Calculated properties

With hybrid DFT (HSE06), we obtain for Mg2Si [Fm-3m] a lattice parameter a of 6.338 Å, a volumetric mass density of 2.001 g/cm3, an average distance from each atom to its closest neighbor of 2.744 Å, a shortest center-to-vertex distance in the Mg coordination polyhedron of 2.744 Å and a maximum first-shell bond length around magnesium of 2.744 Å. In the lab, it shows a = 6.35 Å (anti-fluorite, 298 K) and a density of 1.94 g/cm³ (fluorite, 293 K).
Calculations on Sb2Te2O7 [C2/m] with hybrid DFT (HSE06) yield a calculated bandgap energy of 3.6 eV.
With PET-OMAD-S (machine-learned potential), we obtain for Hf2PdPt3 [P4mm] (remark: without LO-TO splitting) a maximum zone-center phonon frequency (no LO-TO splitting) of 174 1/cm.
Calculations on Pd2Cu2InSn [I4mm] with DFT (r2SCAN) yield a DOS within ~0.2 eV of E_F of 0.384 states/eV per atom.
With DFT-PBEsol, we obtain for GdIrSi3 [I4mm] a formation energy from the elements of -0.9 eV/atom.
With HSE06+D3(BJ), we obtain for BiRhI6 [C2] (-2.25% uniaxial strain along [100], other dimensions held) a lowest ω_opt(Γ) (< 0 if imaginary) of 23.12 1/cm.
With HISS, we obtain for SrMn2As2 [P-3m1] (keeping the SrMn2P2 lattice) (remark: doubtful: it relaxed to a cell whose proportions differ from the given one's by over 8%) a maximum site-projected spin moment of 4.596 μB. As measured, unstrained SrMn2As2 (trigonal CaAl2Si2-type, P-3m1) has an ordered moment of 3.6 μB (for Mn, neutron diffraction).
With hybrid DFT (HSE06), we obtain for InGa3P3Sb [P3m1] a lowest ω_opt(Γ) (< 0 if imaginary) of 45.24 1/cm.
Calculations on SrAgZnGa2 [I-4m2] with DFT (r2SCAN) yield a DOS within ~0.2 eV of E_F of 0.425 states/eV per atom, an isotropically averaged Drude plasma energy of 5.796 eV, a free-carrier plasma energy in the ab plane of 5.430 eV, an intraband plasma energy for polarisation parallel to the c axis of 6.465 eV, a ρ × λ (directional average) of 12.23 10⁻¹⁶ Ω m² and a ρλ perpendicular to the c-axis of 12.58 10⁻¹⁶ Ω m².
With PET-OMAD-S (machine-learned potential), we obtain for potassium arsenide (K3As) [P63/mmc] an incompressibility of 13 GPa.
Calculations on boron phosphide (BP) [R-3m] with WC yield a formation energy from the elements of -0.4 eV/atom. Experimentally, BP (cubic, F-43m) has a formation enthalpy of -27.6 kcal/mol (298 K).
With DFT-PBEsol, we obtain for 4H-ZnS [P63mc] (+4.5% shear strain between [1-100] and [11-20]) a total energy per atom referenced to zero strain of 4.090 meV per atom and a shearing stress (τ) of 1.515 GPa.
With DFT-PBEsol, we obtain for BaMgOPo [P63mc] (+3% biaxial (0001) strain at constant perpendicular cell length) a total energy per atom referenced to zero strain of 14.57 meV per atom and a mean in-plane stress σ_∥ (positive = tensile) of 2.741 GPa.
With PET-OMat-S+D3(BJ) (machine-learned potential), we obtain for In3AlS6 [Cm] (under an applied pressure of 6 GPa) (remark: without LO-TO splitting) a maximum zone-center phonon frequency (no LO-TO splitting) of 550 1/cm.
With DFT (r2SCAN), we obtain for WMo3C4 [P-6m2] a formation energy from the elements of -0.2 eV/atom.
With SevenNet-l3i5 (machine-learned potential), we obtain for BaHBrCl [Pm] (under an applied pressure of 4 GPa) a mean atomic volume of 25 Å3/atom.